Computed values

## barium cobalt oxide (BaCoO₂) in C2
DFT (r2SCAN) results
atomic volume: 16.5 Å^3/atom
observed: BaCoO2 (P3121): volume 16.62 Å³/atom (diffraction)

## intermetallic WNiCu₂ in P4/nmm
DFT (r2SCAN) results
mass density: 12.43 g/cm3
ΔE vs. competing phases: 164 meV/atom
E_coh: 4.96 eV atom⁻¹
DOS at EF: 0.61 per eV per atom